{"compound": "Ni₃Lu₄O₉", "space_group": "C2/m", "method": "hybrid DFT (HSE06)", "theoretical band gap [eV]": 3.6}
{"compound": "cubic barium dichloride", "space_group": "Fm3̄m", "method": "r2SCAN+rVV10", "energy of formation [eV per atom]": -3.0, "experiment": "BaCl2 (Pnma): formation enthalpy -860 kJ/mol, or -2.97 eV/atom (standard enthalpy, from Born-Haber cycle data)"}
{"compound": "Ru2ZrGe", "space_group": "Fm-3m", "method": "DFT (r2SCAN)", "net moment [μB per atom]": 0.0}
{"compound": "Li3PdH7", "space_group": "R3m", "method": "DFT (r2SCAN)", "volume [Å³ per atom]": 8}
{"compound": "MoCu₂O₄", "space_group": "I4₁/amd", "method": "DFT (r2SCAN)", "volume [Å³ per atom]": 77}
{"compound": "Cs3Li3As2", "space_group": "P-3m1", "method": "hybrid DFT (HSE06)", "theoretical band gap [eV]": 1.8}
{"compound": "InCd₂LiSe₄", "space_group": "Cm", "method": "HSEsol", "energy of formation [eV per atom]": -0.8}
{"compound": "cupric metaphosphate (CuP₂O₆)", "space_group": "I4̄2d", "method": "DFT (r2SCAN)", "spin polarisation of a current along its best direction [%]": 0.0, "largest altermagnetic splitting [eV]": 0.00, "mean altermagnetic splitting [eV]": 0.000, "lead of the best altermagnetic order over the best other [meV per magnetic atom]": -0.9}
{"compound": "AlIn₃N₄", "space_group": "P2₁", "method": "DFT (r2SCAN)", "net moment [μB per atom]": 0.0}
{"compound": "MnP-type palladium monosilicide", "space_group": "Pnma", "method": "DFT (r2SCAN)", "energy of formation [eV per atom]": -0.5, "experiment": "formation enthalpy -54 kJ/mol"}
{"compound": "Ru₂CsO₅F", "space_group": "Imma", "method": "DFT (r2SCAN)", "energy of formation [eV per atom]": -1.4}
{"compound": "Pb2FeTaO6", "space_group": "R3", "method": "DFT (r2SCAN)", "largest atomic moment [μB]": 3.87, "magnetisation [T]": 0.00, "lead of parallel spins over the best other order [meV per magnetic atom]": -27, "experiment": "Pb2FeTaO6 (alloy, R3m): ordered moment 3.08 μB (for Fe, 10 K, neutron powder diffraction)"}